crystal	symmetry	system	method	remark	result	observed
Nd2CuO4	I4/mmm	+4.5% uniaxial strain along [100], other dimensions held	GGA-PBEsol	-	density of states N(E) averaged over approximately E_F ± 0.2 eV 1.640 states/eV per atom; spin polarization near the Fermi level 95.11 %; maximum site-projected spin moment 2.731 Bohr magnetons; strain-induced change in total energy 20.08 meV/atom; uniaxial stress (tension positive) 10.97 GPa	unstrained Nd2CuO4 (I4/mmm): ordered moment 1.3 μB (for Nd, 0.4 K, neutron diffraction)
Cr3Ta3N4	P4mm, tetragonal	-	GGA-PBEsol	doubtful	density of states N(E) averaged over approximately E_F ± 0.2 eV 0.618 states/eV per atom	-
Pt2GeSi	Pmn21	+3.6% shear strain between [001] and [100]	LDA	-	density of states N(E) averaged over approximately E_F ± 0.2 eV 0.244 states/eV per atom	-
stannite Cu2MnSnS4	I-42m	-	LDA	-	density of states N(E) averaged over approximately E_F ± 0.2 eV 0.165 states/eV per atom; spin polarization near the Fermi level 20.78 %; maximum site-projected spin moment 3.964 Bohr magnetons	ordered moment 4.28 μB (single crystal, for Mn, 2 K, single-crystal neutron diffraction)
Cu2YBaO5	P4/mmm, tetragonal	-0.75% (001) biaxial strain	r²SCAN	-	density of states N(E) averaged over approximately E_F ± 0.2 eV 0.451 states/eV per atom; half-trace of the in-plane stress tensor (compression negative) -2.704 GPa	-
AgTe	F-43m, cubic	-	GGA-PBE	-	density of states N(E) averaged over approximately E_F ± 0.2 eV 0.895 states/eV per atom; average Fermi velocity 5.431 10⁵ m/s; relative energy vs. the Pnma polymorph 109.9 meV/atom	-
Al2CoCu	P4/mmm, tetragonal	in the unit cell of TiCoAl2	GGA-PBE	-	density of states N(E) averaged over approximately E_F ± 0.2 eV 0.635 states/eV per atom; average Fermi velocity 4.301 10⁵ m/s	-
AuO2F6	P-1	+3% biaxial strain in the (001) plane	rev-vdW-DF2	doubtful: the average over energy may be far from the value at the Fermi level itself, and can even change the other way	density of states N(E) averaged over approximately E_F ± 0.2 eV 1.037 states/eV per atom	-
SnRuSr2O6	I4/m, tetragonal	-	GGA-PBE	not the ground state	density of states N(E) averaged over approximately E_F ± 0.2 eV 0.423 states/eV per atom; spin polarization near the Fermi level -99.67 %; maximum site-projected spin moment 1.412 Bohr magnetons	-
L12 Fe3Pt	-	-	GGA-PBE	-	density of states N(E) averaged over approximately E_F ± 0.2 eV 1.053 states/eV per atom; average Fermi velocity 2.972 10⁵ m/s; spin polarization near the Fermi level -67.46 %; maximum site-projected spin moment 2.767 Bohr magnetons	ordered moment 2.7 μB (Cu3Au type, for Fe, 4.2 K, atomically ordered)
PdCuSn8	C222	-	AM05	-	density of states N(E) averaged over approximately E_F ± 0.2 eV 0.402 states/eV per atom	-
In3Ni2	P-3m1, trigonal	-	WC	-	density of states N(E) averaged over approximately E_F ± 0.2 eV 0.331 states/eV per atom	-
Pb2Al2Ca	P-3m1, trigonal	-	optB88-vdW	-	density of states N(E) averaged over approximately E_F ± 0.2 eV 0.182 states/eV per atom	-
Rh	Fd-3m	-	LDA	-	density of states N(E) averaged over approximately E_F ± 0.2 eV 2.137 states/eV per atom; maximum site-projected spin moment 0.000 Bohr magnetons	-
ordered InP0.5Sb0.5	P4/mmm, tetragonal	-	GGA-PBEsol	-	density of states N(E) averaged over approximately E_F ± 0.2 eV 0.572 states/eV per atom; average Fermi velocity 7.542 10⁵ m/s	-
Al4Cu2Ni3Pt	P3m1, trigonal	+0.5% (10-10) biaxial strain	SCAN	-	density of states N(E) averaged over approximately E_F ± 0.2 eV 0.499 states/eV per atom	-
PtRu3	Pmm2, orthorhombic	+1.6% axial strain along [010] at fixed cross-section	GGA-PBE	-	density of states N(E) averaged over approximately E_F ± 0.2 eV 1.107 states/eV per atom; average Fermi velocity 3.850 10⁵ m/s	-
NiCoFe2	P-6m2, hexagonal	+1% (11-20) biaxial strain	GGA-PBEsol	-	density of states N(E) averaged over approximately E_F ± 0.2 eV 1.343 states/eV per atom; average Fermi velocity 2.257 10⁵ m/s; spin polarization near the Fermi level -25.30 %; maximum site-projected spin moment 2.153 Bohr magnetons; strain-induced change in total energy 0.487 meV/atom; half-trace of the in-plane stress tensor (compression negative) 1.433 GPa	-
ordered Ta0.5Nb0.5N	Pmm2, orthorhombic	at 3 gigapascals	AM05	-	density of states N(E) averaged over approximately E_F ± 0.2 eV 0.068 states/eV per atom	-
NbCrO4	Cmmm, orthorhombic	+2.25% axial strain along [010] at fixed cross-section	GGA-PBE	-	density of states N(E) averaged over approximately E_F ± 0.2 eV 0.157 states/eV per atom; spin polarization near the Fermi level 95.46 %; maximum site-projected spin moment 2.342 Bohr magnetons; strain-induced change in total energy 5.879 meV/atom; uniaxial stress (tension positive) 7.269 GPa	-
Pd2Pt2Fe3Mn	Pmmm, orthorhombic	-	LDA	-	density of states N(E) averaged over approximately E_F ± 0.2 eV 1.222 states/eV per atom; spin polarization near the Fermi level -34.65 %; maximum site-projected spin moment 3.056 Bohr magnetons	-
ordered Hf0.25Ti0.75Si	Pm, monoclinic	-	rev-vdW-DF2	-	density of states N(E) averaged over approximately E_F ± 0.2 eV 0.297 states/eV per atom	-
rock-salt HfN	Fm-3m	+3% biaxial strain in the (001) plane, other dimensions held	SCAN	-	density of states N(E) averaged over approximately E_F ± 0.2 eV 0.307 states/eV per atom; average Fermi velocity 10.69 10⁵ m/s; strain-induced change in total energy 45.20 meV/atom; half-trace of the in-plane stress tensor (compression negative) 18.89 GPa	-
IrCoSi4	R-3m	-	GGA-PBEsol	-	density of states N(E) averaged over approximately E_F ± 0.2 eV 0.339 states/eV per atom	-
GeGa2Te4	I-4m2, tetragonal	-	GGA-PBEsol	-	density of states N(E) averaged over approximately E_F ± 0.2 eV 0.570 states/eV per atom	-
NiHfSi2	Pmn2_1, orthorhombic	under biaxial strain of +2.25% in the (001) plane, other dimensions fixed	GGA-PBEsol	-	density of states N(E) averaged over approximately E_F ± 0.2 eV 0.305 states/eV per atom; strain-induced change in total energy 16.69 meV/atom; half-trace of the in-plane stress tensor (compression negative) 8.110 GPa	-
PbIn2P2	Cmcm, orthorhombic	uniaxial strain ε = +1.6% along [100]	revTPSS	doubtful: the k-mesh, or the interpolation on it, may be too coarse	density of states N(E) averaged over approximately E_F ± 0.2 eV 0.307 states/eV per atom	-
Si4GeC3	P-43m, cubic	uniaxial strain ε = +1% along [111]	GGA-PBE	doubtful	density of states N(E) averaged over approximately E_F ± 0.2 eV 0.112 states/eV per atom	-
PNbC2	P63mc	at 1 GPa	LDA	-	density of states N(E) averaged over approximately E_F ± 0.2 eV 0.549 states/eV per atom	-
Re3B	Cmcm, orthorhombic	-2.4% axial strain along [100] at fixed cross-section	GGA-PBE	-	density of states N(E) averaged over approximately E_F ± 0.2 eV 0.540 states/eV per atom; uniaxial stress (tension positive) -15.86 GPa	-
T′-PdLa2O4	-	-	AM05	-	density of states N(E) averaged over approximately E_F ± 0.2 eV 0.274 states/eV per atom	-
SnGaAg	I4mm, tetragonal	-	GGA-PBEsol	-	density of states N(E) averaged over approximately E_F ± 0.2 eV 0.417 states/eV per atom	-